compound; symmetry; case; theory; remark; result; experimental value
orthorhombic PtNi₆CuAl₈; Pmmm, #47; -; DFT-LDA; -; longest Ni–neighbour distance in the first coordination sphere 2.472 angstrom; -
Hg2Cd4Se5Te; P3m1; -; SevenNet-l3i5 (machine-learned potential); -; heat of formation -0.46 eV atom⁻¹; -
hexagonal ZrWN₂; P6̄m2, #187; -; MS2; -; "DOS within ~0.2 eV of EF 0.383 states/eV per atom; average Fermi velocity 6.310 10⁵ m/s"; -
hexagonal ordered Si₀.₅Ge₀.₅; P6₃/mmc, #194; -; DFT-LDA; -; bulk modulus K 84 GPa; -
hexagonal close-packed Rh; -; -1% uniaxial strain parallel to [0001]; DFT (PBE); -; "DOS within ~0.2 eV of EF 1.737 states/eV per atom; uniaxial stress (tension positive) -3.172 GPa"; -
LaYV2O6; P4/mmm; -; DFT (PBE); "not the ground state; doubtful"; "spin polarisation near the Fermi level 52.42 %; highest spin moment of any atom 0.859 μ_B"; -
rhombohedral YAlO₃; R3̄, #148; P = 8 GPa; PET-OMat-S (machine-learned potential); -; volume per atom 11.0 Å³/atom; YAlO3 (P63/mmc) at ambient pressure: volume = 12.34 Å³/atom (diffraction)
trigonal GaAlBN₃; P3m1, #156; P = 4.5 GPa; DFT (PBE); -; mh* (harmonic average over directions) 0.680 m₀; -
MgZnO2; P-6m2; -1.5% biaxial strain in the (10-10) plane; DFT-LDA; -; volume per atom 10.7 Å³/atom; -
trigonal Ga₃Al₃As₅Sb; P3m1, #156; ε_biax = +1% in the (0001) plane; DFT (PBEsol); -; (0001) out-of-plane strain -0.499 %; -
2H-WSe2; P63/mmc; -; rVV10; without LO-TO splitting; highest phonon wavenumber at q = 0 (without LO–TO splitting) 291 cm⁻¹; highest zone-centre phonon = 310 cm⁻¹ (resonant Raman scattering)
cubic KF; Fm3̄m, #225; ε_biax = +3.6% in the (111) plane; DFT (PBE); -; "lowest optical-branch frequency at the BZ center (negative for an imaginary mode) 146.0 cm⁻¹; average high-frequency dielectric constant 1.933; polarization-averaged long-wavelength refractive index 1.390; ne − no -0.007"; unstrained KF (Fm-3m): electronic permittivity = 1.85, refractive index = 1.355 (extrapolated to infinite wavelength)
MgHg3ZnTe5; Cm; on the lattice of MgCd3ZnTe5; HSE06@PBE; -; calculated energy band gap 0.90 eV; -
luzonite-type Ga₀.₇₅In₀.₂₅N; -; -; PBE+D3; -; volume per atom 12.8 Å³/atom; -
monoclinic Fe₂CoNiB₄; Pm, #6; ε_biax = -2% in the (001) plane; PET-OMat-S (machine-learned potential); -; volume per atom 7.8 Å³/atom; -
Ba2PbHfO6; P4/mmm; -; SevenNet-0 (machine-learned potential); -; bulk modulus K 122 GPa; -
tetragonal Sr₂LaNbO₆; P4/mmm, #123; -; MS2; doubtful: it includes the strain energy of another functional's geometry; heat of formation -2.79 eV atom⁻¹; -
CdAl5; P2/m; -; PBE+D3(BJ); doubtful: the k-mesh, or the interpolation on it, may be too coarse; DOS within ~0.2 eV of EF 0.387 states/eV per atom; -
tetragonal ordered AlP₀.₅As₀.₅; P4̄m2, #115; shear strain of +5.4% between the [100] and [001] directions; PET-MAD-S 1.6 (machine-learned potential); -; lowest optical-branch frequency at the BZ center (negative for an imaginary mode) 129.4 cm⁻¹; -
tetragonal ordered CsCl₀.₅Br₀.₅; P4/mmm, #123; -; DFT (PBEsol); -; calculated energy band gap 4.66 eV; -
trigonal YGaAlN₃; P3m1, #156; using the YScAlN₃ cell parameters; PBE0; -; calculated energy band gap 2.88 eV; -
tetragonal La₂FeCoSi₂; P4̄m2, #115; ε_biax = -2.25% in the (001) plane; DFT (PBEsol); -; calculated energy band gap 0.00 eV; -
trigonal ordered In₀.₅Al₀.₅N; P3m1, #156; using the GaAlN₂ cell parameters; rSCAN; -; calculated energy band gap 1.19 eV; In0.5Al0.5N (alloy, wurtzite, P63mc): optical gap = 2.56 eV (film, sputtered on sapphire, degenerate n-type 10^20-10^21 cm-3, Burstein-Moss shifted)
monoclinic MnSb₂S₄; -; ε_biax = +0.75% in the (001) plane; r2SCAN meta-GGA; -; highest spin moment of any atom 4.398 μ_B; -
ordered In₀.₅Ga₀.₅S; -; ultrathin sheet, uniaxial strain εxx = +1%, x ∥ shortest lattice vector; PBE0@PBE; -; calculated energy band gap 3.29 eV; -
In2Al5AsSb4P2; Cm; -; r2SCAN meta-GGA; -; mh* (harmonic average over directions) 0.289 m₀; -
hexagonal KHfPBr₂; P6̄m2, #187; -; r2SCAN meta-GGA; -; lowest optical-branch frequency at the BZ center (negative for an imaginary mode) 57.43 cm⁻¹; -
RuFeCTe; Pmn21; -; DFT (PBEsol); not the ground state; "volumetric mass density 8.396 g cm⁻³; mean nearest-neighbour (NN) spacing 2.037 angstrom; lattice parameter along the a axis 3.225 angstrom; b lattice parameter 6.381 angstrom; lattice parameter c 5.700 angstrom; mean bond length between the Te site and its 6 nearest neighbours 2.809 angstrom"; -
monoclinic HfZrTi₂O₈; Pm, #6; +1.5% [010] uniaxial strain, lateral dimensions fixed; DFT (PBEsol); -; electron band mass 1.32 m₀; -
CsI; Fm-3m; -1.5% biaxial strain in the (001) plane; PET-MAD-S 1.6 (machine-learned potential); -; lowest optical-branch frequency at the BZ center (negative for an imaginary mode) 60.05 cm⁻¹; -
tetragonal FePdCo₂; I4/mmm, #139; -; r2SCAN+rVV10; -; net magnetization 1.77 Bohr magnetons per atom; -
hexagonal HfMoN₂; P6̄m2, #187; -; DFT (PBEsol); -; heat of formation -1.09 eV atom⁻¹; -